Simulation summary

crystal  symmetry  case  method  remark  result  measured
Nb3Mo2  I4/mmm  -  PET-OMAD-S (machine-learned potential)  -  E_form -0.1 eV per atom  -
chalcopyrite ZnSnAs2  I-42d  -1.6% uniaxial strain along [001]  PET-OMat-S+D3(BJ) (machine-learned potential)  -  lowest optical-branch frequency at the BZ center (negative for an imaginary mode) 50.47 1/cm  -
Be3MgSeTe3  No. 160  -2.4% uniaxial deformation along [0001]  PET-OMat-S (machine-learned potential)  -  lowest optical-branch frequency at the BZ center (negative for an imaginary mode) 35.32 1/cm  -
Cs2BaCd2O4  No. 12  -  DFT-PBEsol  -  Θ_D (elastic) 213.5 K  -
full-Heusler LuPd2Sn  -  in the ScPd2Sn lattice  DFT (LDA)  -  density of states within about 0.2 eV of the Fermi energy 0.429 states/eV per atom; Fermi velocity averaged over the Fermi surface 5.512 10⁵ m/s  -
Nb3Mo2Co  No. 123  -  DFT-HSE06  -  calculated band gap E_g 0.0 eV  -
ZrTa2  No. 227  -  DFT (LDA)  -  volume 19 Å³/atom  -
Al3BAs4  No. 160  -  HLE17  -  calculated band gap E_g 0.5 eV  -
SbCrF6  No. 148  -  PBEsol+U  -  lowest optical-branch frequency at the BZ center (negative for an imaginary mode) 123.0 1/cm  -
Ta2NiSi2  Immm  -  DFT-r2SCAN  -  calculated band gap E_g 0.0 eV  -
Hf3CN2  No. 71  -  PET-OMAD-S (machine-learned potential)  -  E_form -1.7 eV per atom  -
Hf2N2S  Immm  -3.6% uniaxial strain along [010]  DFT-PBEsol  -  uniaxial stress (+ tensile, − compressive) -8.493 GPa  -
RuAsS  No. 14  in the RuAsSe lattice  PET-MAD-S 1.6 (machine-learned potential)  without LO-TO splitting  top zone-centre optical mode 399 1/cm  -
magnesium pyroarsenate  No. 12  at p = 15 GPa  PBEsol0  -  calculated band gap E_g 7.0 eV  -
Ba2RuH6  Fm-3m  -  DFT-r2SCAN  -  calculated band gap E_g 2.1 eV  -
TaFePtPd  No. 119  -2% equibiaxial strain in (001)  HSEsol  -  magnetic moment per atom 0.5 Bohr magnetons per atom  -
Ge4Sn2S4TeSe  Cm  -1.5% biaxial strain in the (001) plane, other dimensions held  DFT-r2SCAN  doubtful: it relaxed to a cell whose proportions differ from the given one's by over 8%  strain energy E_s 3.263 meV per atom; average in-plane stress (tensile positive) -1.471 GPa  -
SrIn2O4  Pnma  +0.8% biaxial strain in the (001) plane  DFT-PBEsol  -  strain energy E_s 1.255 meV per atom; average in-plane stress (tensile positive) 1.889 GPa  -
ZrTiC2  No. 59  -  DFT-HSE06  -  E_form -0.9 eV per atom  -
Ti4N2PSe  No. 187  -  MACE-MPA-0 (machine-learned potential)  -  E_form -1.4 eV per atom  -
InAlPAs  No. 25  +1% equibiaxial strain in (001)  DFT-HSE06  -  calculated band gap E_g 1.9 eV  -
Co7Al  No. 225  -0.75% uniaxial deformation along [001]  DFT-PBEsol  -  volume 11 Å³/atom  -
CaAg2  No. 74  -  OFR2  doubtful: it includes the strain energy of another functional's geometry  E_form -0.3 eV per atom  formation enthalpy = -72.31 kJ/mol (KHg2 type, solution calorimetry)
Cs2MoOBr5  No. 107  -  DFT (LDA)  -  magnetic moment per atom 0.1 Bohr magnetons per atom  -
Pt3S4Te2  No. 12  -  rev-vdW-DF2  -  volume 22 Å³/atom  -
In3Ga2P3As2  No. 44  +2% equibiaxial strain in (001)  HISS  -  volume 25 Å³/atom  -
ScTi2InC  P4/mmm  -  N12  -  density of states within about 0.2 eV of the Fermi energy 0.666 states/eV per atom  -
BaCuSbSe3  No. 11  -  DFT (LDA)  -  calculated band gap E_g 0.5 eV  -
RbSnAs  R3m  on the lattice of KSnAs  DFT-HSE06  -  calculated band gap E_g 1.0 eV  -
InAl3N3Sb  Pm  -  DFT-r2SCAN  -  density of states within about 0.2 eV of the Fermi energy 0.142 states/eV per atom  -
niobium tetrafluoride  No. 139  -2% uniaxial deformation along [100]  r2SCAN+rVV10+SOC  -  volume 13 Å³/atom  -
Cs2K2ZnBiP  R3m  -  DFT-r2SCAN  -  volume 44 Å³/atom  -